Computed values

Q: What does DFT-PBEsol give for NbRuAl2 (P4/mmm)?
A: The phonon-limited resistivity at 300 K is 16 μΩ cm.

Q: What does DFT-r2SCAN give for hexagonal SbSc$_{2}$Te (P$\bar{6}$m2, no. 187)?
A: The volume is 26 Å³ per atom.

Q: What does DFT-PBEsol give for rhombohedral PtSe (R3m, no. 160)?
A: The lowest optical phonon at the zone centre (negative if imaginary) is 79.64 cm⁻¹.

Q: What does DFT-r2SCAN give for tetragonal Cl$_{4}$MgNaRb (I4mm, no. 107)?
A: The density is 2.429 g/cm³, the mean distance to the nearest neighbour is 2.633 Å, the lattice constant a is 4.941 Å, the lattice constant c is 15.38 Å and the mean distance from the Na site to its 9 nearest neighbours is 3.324 Å.

Q: What does PET-OMAD-S (machine-learned potential) give for WIr (P4/nmm)?
A: The formation energy is -0.1 eV per atom.

Task: estimate the r²SCAN-L result for monoclinic Cu$_{2}$GeMgSe$_{3}$Te (Cm, no. 8).
Answer: formation energy -0.5 eV per atom

Q: What does DFT-PBEsol give for cubic silicon (Si) (Ia$\bar{3}$, no. 206) (at 2 GPa) (remark: doubtful: the k-mesh, or the interpolation on it, may be too coarse)?
A: The mean Grüneisen parameter at 300 K is -0.375.
Measurements on Si (Fd-3m) at ambient pressure find a Grüneisen parameter of 0.46 (thermal Grüneisen parameter).

Task: estimate the DFT-HSE06 result for orthorhombic AsNO (I2$_{1}$2$_{1}$2$_{1}$, no. 24).
Answer: calculated band gap 3.8 eV

Q: What does TPSS give for cubic copper selenophosphate (Cu$_{3}$PSe$_{4}$) (P$\bar{4}$3m, no. 215)?
A: The volume is 21 Å³ per atom.
In the lab, Cu3PSe4 (Pmn21) shows a volume of 20.39 Å³/atom (diffraction).

Q: What does DFT (LDA) give for NaCl-type indium phosphide?
A: The volume is 20 Å³ per atom.
Experimentally, InP (F-43m) has a volume of 25.27 Å³/atom (diffraction).

Task: estimate the optB86b-vdW result for monoclinic FrGaS$_{2}$ (C2/c, no. 15).
Answer: volume 31 Å³ per atom

Q: What does DFT-PBEsol give for monoclinic BOTi$_{4}$ (P2/m, no. 10)?
A: The lowest optical phonon at the zone centre (negative if imaginary) is 186.2 cm⁻¹.